Simulation summary

Compound & Space group & Theory & Result & experiment \\
\hline
RhPdSn₆ & C2/m & r2SCAN meta-GGA & states at Fermi level with spin-orbit coupling 0.28 per eV per atom & - \\
Lu₃PO₃ & C2/m & r2SCAN meta-GGA & electron mass (along b) 2.5 m_e; electron mass (at 10° from the normal to the ab plane) 12 m_e & - \\
PtAgBi & F-43m & r2SCAN meta-GGA & colour CIELAB (L*) 71; colour CIELAB (a*) 8; colour CIELAB (b*) -2; colour CIELAB (C*) 8 & - \\
Ba₂CdS₃ & Pnma & HSE06 hybrid DFT & calculated band gap 3.16 eV & - \\
TaNiAl & Imma & r2SCAN meta-GGA & site moments (Ta) 0.14 μB; site moments (Ni) 0.15 μB & - \\
YZr₂Ga₄ & I4/mmm & r2SCAN meta-GGA & resistivity times mean free path along worst axis 19.6 ×10⁻¹⁶ Ω m² & - \\
MgAl₄ & Immm & r2SCAN meta-GGA & shear modulus 34.0 GPa; Young's modulus 88.5 GPa; Poisson ratio 0.30; density 2.57 g/cm³; hydrostatic bulk modulus 73.7 GPa; universal anisotropy index 0.30 & - \\
NbPdCu & P-6m2 & r2SCAN meta-GGA & electrons per atom (filled shells, Nb 4d) 4.3; band centre from the Fermi level (filled shells, Nb 4d) -2.20 eV; electrons per atom (filled shells, Pd 4d) 9.2; band centre from the Fermi level (filled shells, Pd 4d) -3.50 eV; electrons per atom (filled shells, Cu 3d) 9.7; band centre from the Fermi level (filled shells, Cu 3d) -2.91 eV & - \\
Sc₅Pt₆Al & Immm & r2SCAN meta-GGA & unscreened plasma energy of free electrons 5.54 eV; least unscreened plasma energy over polarisations 4.99 eV; lowest plasmon 12.28 eV; plasmonic quality −ε1/ε2 at 633 nm 1.1; sunlight absorbed by an opaque piece 33 %; daylight through a 10 nm film 56 % & - \\
ordered TlIn₀.₅Ga₀.₅Te₂ & I-42m & r²SCAN+rVV10 & nearest neighbours (Ga–Te) 2.66 Å; nearest neighbours (In–Te) 2.81 Å; nearest neighbours (Tl–Tl) 3.52 Å & - \\
Tl₃Sc₂PuS₆ & C2/m & r2SCAN meta-GGA & energy of formation -1.57 eV per atom & - \\
Bi₂Ga₄O₉ & Pbam & r2SCAN meta-GGA & bulk modulus 104 GPa & bulk modulus 102 GPa (synchrotron powder XRD in diamond anvil cell) \\
Mg₃MnNi₈ & R3m & r2SCAN meta-GGA & log moment slope with log volume 0.76; hydrostatic bulk modulus 142 GPa & - \\
Ca₂CoIrO₆ & P2₁/c & HSE06 hybrid DFT & sizes of the largest moments within atomic spheres (Co) 2.62 μB; sizes of the largest moments within atomic spheres (Ir) 1.21 μB; sizes of the largest moments within atomic spheres (O) 0.22 μB & - \\
LaPd12Bi3 & P4/mmm & r2SCAN meta-GGA & resistivity times mean free path along worst axis 85.2 ×10⁻¹⁶ Ω m² & - \\
YTe₂S & Cmcm & r²SCAN+rVV10 & colour CIELAB (L*) 80; colour CIELAB (a*) 8; colour CIELAB (b*) 13; colour CIELAB (C*) 15 & - \\
Sr4IrBi & C2/c & r2SCAN meta-GGA & density 5.69 g/cm³ & - \\
Fe₃B₇O₁₃I boracite & F-43c & r²SCAN+U & largest spin moment within a sphere 3.45 μB; mean spin splitting in the top 1 eV of filled states 0.011 eV; mean spin splitting in the bottom 1 eV of empty states 0.009 eV; best other order less best altermagnet 5.3 meV per magnetic atom & - \\
BaLa₂MgCo & P4/mmm & r2SCAN meta-GGA & volume 32.0 Å³ per atom & - \\
BaAc₂TiN₄ & Cmcm & r2SCAN meta-GGA & field gradient Vzz (Ti) 4.14 ×10²¹ V/m²; field gradient's asymmetry (Ti) 0.12; quadrupole coupling size (Ti) 24.7 MHz; highest NQR line (Ti) 5.29 MHz & - \\
Rb₂AgRhF₆ & Fm-3m & r²SCAN shifted to the HSE06 gap & refractive index at long wavelengths 1.69; electronic permittivity 2.87; refractive index at 589 nm 1.74; Abbe number 22; onset of direct absorption at 1 per μm 4.60 eV; calculated onset above band gap 0.79 eV & - \\
K2ZnSiO4 & Pca21 & r2SCAN meta-GGA & mean Bader charge (K) 0.85 e; mean Bader charge (Zn) 1.32 e; mean Bader charge (Si) 3.30 e; mean Bader charge (O) -1.58 e & - \\
Ni₂Cu₃Zn₃ & P-62m & r2SCAN meta-GGA & volume 12.1 Å³ per atom & - \\
Sc₃Pt₄Zn & P4/mmm & r2SCAN meta-GGA & reflectance (450 nm) 44 %; reflectance (550 nm) 43 %; reflectance (633 nm) 50 %; reflectance (650 nm) 50 % & - \\